alpha-WO3 in P4/nmm was studied in r2SCAN meta-GGA, where its theoretical minimum direct band gap equals 0.94 eV. Experimentally, WO3 (P21/c) has a smallest direct gap of 3.5 eV (direct optical gap, photoelectrochemical).
RbInCrF4 in Cm was studied in r2SCANh, where its theoretical minimum direct band gap equals 2.98 eV and its density ρ equals 3.89 g/cm^3.
K3NaS2 in Ibam was studied in HSEsol, where its theoretical minimum direct band gap equals 2.98 eV and its density ρ equals 1.73 g/cm^3.
Lu2OSe2 in P21/c was studied in HSE06 hybrid DFT, where its theoretical minimum direct band gap equals 3.40 eV.
KTlNi2Cl6 in Fm-3m was studied in HSE06 hybrid DFT, where its theoretical minimum direct band gap equals 3.17 eV.
Rb2LiMgCl5 in P4/mmm was studied in HSE06 hybrid DFT, where its theoretical minimum direct band gap equals 5.56 eV.
Within PBE0, tetragonal YOF in P4/nmm is found to have a theoretical minimum direct band gap of 7.67 eV and a density ρ of 5.14 g/cm^3. As measured, YOF (R-3m) has a band gap of 7.2 eV (powder). As measured, YOF (phase not stated) has a density of 5.18 g/cm³.
Within HSE06 hybrid DFT, HfAuGa in F-43m is found to have a theoretical minimum direct band gap of 1.30 eV and a density ρ of 12.21 g/cm^3.
Rb3VO4 in P-421c was studied in HSE06 hybrid DFT, where its theoretical minimum direct band gap equals 5.62 eV.
AgTiO2F in I4/mcm was studied in r2SCAN meta-GGA, where its theoretical minimum direct band gap equals 1.60 eV.
Within HSE06 hybrid DFT, K2RuO4 in P-62m is found to have a theoretical minimum direct band gap of 2.76 eV.
Ba2Fe2O5 in P21/m was studied in r2SCAN+U, where its theoretical minimum direct band gap equals 3.32 eV.
Within HSE06 hybrid DFT, InSe in I4/mmm is found to have a theoretical minimum direct band gap of 1.37 eV. When InSe (rhombohedral, R3m) is measured, the smallest direct gap is 1.35 eV.
Within HSE06 hybrid DFT, Na2CaSbH in P4/mmm is found to have a theoretical minimum direct band gap of 2.12 eV.
Within HSE06 hybrid DFT, FrCs2Bi in Fm-3m is found to have a theoretical minimum direct band gap of 1.06 eV.
Within HSE06 hybrid DFT, NaSbTe2 in R-3m is found to have a theoretical minimum direct band gap of 1.44 eV. Experimentally, NaSbTe2 (alloy, Fm-3m) has a band gap of 0.47 eV.
Within HSE06 hybrid DFT, Tl3SrBr5 in P41 is found to have a theoretical minimum direct band gap of 3.92 eV and a theoretical band gap including spin-orbit coupling of 3.67 eV.
Within r2SCAN meta-GGA, Sr2Fe3O3S2 in Pbam is found to have a theoretical minimum direct band gap of 0.87 eV.
GeP2 in C2/m was studied in r2SCAN meta-GGA, where its theoretical minimum direct band gap equals 1.36 eV.
Within HSE06 hybrid DFT, WMo2Se6 in Cmcm is found to have a theoretical minimum direct band gap of 1.52 eV.
KLaTe2 in R-3m was studied in HSE06 hybrid DFT, where its theoretical minimum direct band gap equals 2.85 eV, its density ρ equals 4.58 g/cm^3 and its energy above the convex hull of competing phases equals -113 meV/atom.
Within r2SCANh, LiSrN in Pnma is found to have a theoretical minimum direct band gap of 1.73 eV, a density ρ of 3.65 g/cm^3 and an energy above the convex hull of competing phases of -12 meV/atom.
TmOBr in P4/mmm was studied in HSE06 hybrid DFT (remark: 4f levels left out), where its theoretical minimum direct band gap equals 2.96 eV.
AlWO4 in C2/m was studied in HSE06 hybrid DFT, where its theoretical minimum direct band gap equals 2.39 eV.
Within r2SCAN meta-GGA, NaFePdF6 in P312 is found to have a theoretical minimum direct band gap of 2.06 eV.
Ca4SbPO in I4mm was studied in HSE06 hybrid DFT, where its theoretical minimum direct band gap equals 2.04 eV.
Within r2SCAN+rVV10, Ag2Te in P212121 (treated as non-magnetic) is found to have a theoretical minimum direct band gap of 0.20 eV.
K2Li3In3O7 in P31m was studied in HSE06 hybrid DFT, where its theoretical minimum direct band gap equals 3.56 eV.
NaFeCr4Se8 in F-43m was studied in r2SCAN meta-GGA, where its theoretical minimum direct band gap equals 0.91 eV.
LiLaS2 in P212121 was studied in r2SCAN meta-GGA, where its theoretical minimum direct band gap equals 2.64 eV.
Within HSE06 hybrid DFT, CdSiAs2 in C222 is found to have a theoretical minimum direct band gap of 1.15 eV. Experiment gives CdSiAs2 (chalcopyrite, I-42d) a band gap of 1.55 eV.